DFT results

Calculations on LuRu3B2 [P6/mmm] (-1.5% (0001) biaxial strain) with rSCAN yield a calculated VBM–CBM gap of 0.00 eV. When unstrained LuRu3B2 (P6/mmm) is measured, the band gap is 0 eV (a metal, no gap).
With r2SCAN meta-GGA, we obtain for TaNbTe4 [P-6m2] (+1% biaxial strain in the (0001) plane) a calculated VBM–CBM gap of 0.00 eV.